First-principles data

DFT (r2SCAN) predicts that C1b MnRhSb has a calculated electronic band gap of 0.0 eV.
DFT (r2SCAN) predicts that Ba2CoSbO6 (I4/mmm) has a volume per atom of 13 Å³/atom.
DFT (r2SCAN) predicts that ScTiN2 (I41/amd) has a volume per atom of 10 Å³/atom.
r2SCAN+rVV10 gives CsCdBr3 (Imma) a net magnetization of 0.0 Bohr magnetons per atom.
DFT (r2SCAN) gives PtH (F-43m) a volume per atom of 10 Å³/atom.
r2SCAN+rVV10 predicts that BaMgSnS4 (I-4) has a calculated minimum vertical gap between the valence and conduction bands of 3.10 eV.
DD-r2SCANH with spin-orbit coupling predicts that LuOBr (P4/nmm) has an energy by which the lowest direct gap exceeds the band gap with the DD-r2SCANH functional of 0.00 eV.
r2SCAN+U+rVV10 predicts that MnVO3(SO4) (P1) (element: Li) has a mean binding energy of lithium in the interstices of 3.83 eV per atom, an average Li intercalation voltage of 3.83 V, a volume expansion upon Li insertion of 5.1 %, an incorporated Li content x (atoms/f.u.) of 1 and an energy above the convex hull of competing phases when fully loaded with lithium of 61 meV atom⁻¹.
As measured, KInSe2 (C2/c) has a band gap of 2.71 eV (film, UV/visible spectroscopy). HSEsol gives KInSe2 (I-42d) a calculated electronic band gap of 2.3 eV.
DFT (r2SCAN) predicts that Tl2FeVS4 (P4222) has a maximum local moment m_max of 3.02 μB, a saturation magnetization of 0.00 T and a min(E_non-FM) − EFM of -3 meV per magnetic atom.
r2SCAN+rVV10 gives CsCuZnSe2 (Cccm) an E_form of -0.9 eV per atom.
r2SCAN+U gives Co6Fe3Ge3O16 (Cm) a crystallographic density Dx of 5.61 g cm⁻³ and an energy relative to competing phases of 22 meV atom⁻¹.